- ordered GaSe0.5S0.5 in P-3m1: LDA calculated smallest direct gap 0.964 eV
- CdZn3S2Se2 in Pm: Stillinger-Weber (force field) bulk modulus 80 GPa
- A15 IrNb3, neutral Ir vacancy, 32-atom cell, Nb-rich: PBEsol defect formation energy 3.54 eV
- GeTe in P6_3/mmc, (10-10) facet, 14.7 Å film: PW91 (remark: doubtful: it includes the strain energy of another functional's geometry) surface energy 0.22 J/m2
- HP3-SiS2, (110) facet, 17.1 Å film: PBEsol (remark: doubtful: it includes the strain energy of another functional's geometry) surface energy 0.79 J/m2
- ordered InSe0.5S0.5 in P6_3mc, 2D slab, 1 layer: PBE+D3(BJ) (remark: doubtful) ionization energy 6.29 eV
- fcc Cu, (111) facet, 10.3 Å film: PW91 (remark: doubtful: it includes the strain energy of another functional's geometry) surface energy 1.29 J/m2; vs expt.: Cu (Fm-3m): mean surface energy 1.7 J/m² (solid-vapor)
- ThBaTe4 in C2/m, (110) facet, 5.7 Å film: PBEsol calculated smallest direct gap 1.073 eV
- In2SiGeO7 in Cm: MACE-MPA-0 (machine-learned potential) shear modulus (Hill average) 51.87 GPa, Young's modulus (Hill average) 137.2 GPa, highest zone-centre vibration of the computed cell 1009 cm⁻¹, energy of mixing from In2Ge2O7 and In2Si2O7 in the C2/m structure 4.514 meV/atom
- Sn2Ge6S3Se5 in Pm: LDA mean electron mass 0.20 m_e
- SnHgMn2 in Pmmm, Zn on the Sn site, 1 in 8: LDA density of states within about 0.4 eV of the Fermi level 0.749 states/eV per atom, net spin moment of the cell 0.000 μB, largest spin moment on one atom 3.534 μB
- NiCoSi4 in R-3m: MACE-MPA-0 (machine-learned potential) volume 13.1 Å³/atom
- In2SbBi in P4mm: PBE+D3(BJ) energy of formation -0.01 eV/atom
- white tin (Sn), (110) facet, 16.5 Å film: RPBE (remark: doubtful: the k-mesh, or the interpolation on it, may be too coarse) density of states within about 0.2 eV of the Fermi level 0.621 states/eV per atom
- Cu3InSc2O6 in C2/m: LDA energy of formation -2.16 eV/atom
- CuAgO in P4_322, (100) facet, 13.2 Å film: LAK electron affinity 5.36 eV
- alpha-SnO in P4/nmm, 2D slab, 5 layers: PBE+D3(BJ) mean distance to the nearest neighbour 2.244 Å, height between the outermost atoms 21.47 Å, mean spacing of the layers 4.781 Å
- Al5BO in C2: MACE-MPA-0 (machine-learned potential) shear modulus (Hill average) 27.38 GPa, Young's modulus (Hill average) 71.56 GPa, highest zone-centre vibration of the computed cell 596.6 cm⁻¹, energy of mixing from B6O and Al6O in the R-3m structure 76.50 meV/atom, Poisson's ratio (Hill average) 0.307, longitudinal speed of sound in a polycrystal 6.709 km/s
- SnIn4GeSi2O14 in Cm: PBEsol volume 12.9 Å³/atom
- Al3GaIn3As7 in Cm, S on the As site (site 3 of 7), 1 in 21: PBEsol (remark: doubtful) substitution energy -0.01 eV
- Ge2Sb2S5 in P-3m1: LDA hole mass (harmonic mean over directions) 0.292 m_e
- SnSe2 in P6_222, (10-11) facet, 10.1 Å film: HSE06 (remark: doubtful: the cells may differ in a second way, such as a distortion that only some of them made, so their differences needn't come from the stated change) calculated band gap 1.20 eV; vs expt.: bulk SnSe2 (P-3m1): band gap 1.21 eV (300 K, piezoreflectance)
- tetragonal WSi2, (110) facet, 11.3 Å film: LDA density of states within about 0.2 eV of the Fermi level 0.453 states/eV per atom
- SnMgN2 in P3m1, neutral Mg vacancy, under -2% of biaxial strain in the (0001) plane, 36-atom cell, from the pure elements: PBE defect formation energy 6.13 eV